crystal & space group & method & cell volume per atom [A^3/atom] & experimental value \\
\hline
KHF2 & R-3m & DFT-HSE06 & 17 & KHF2 (I4/mcm): volume 13.68 Å³/atom (diffraction) \\
Hf2Ni2Zn3 & C2/m & DFT-r2SCAN & 15 & - \\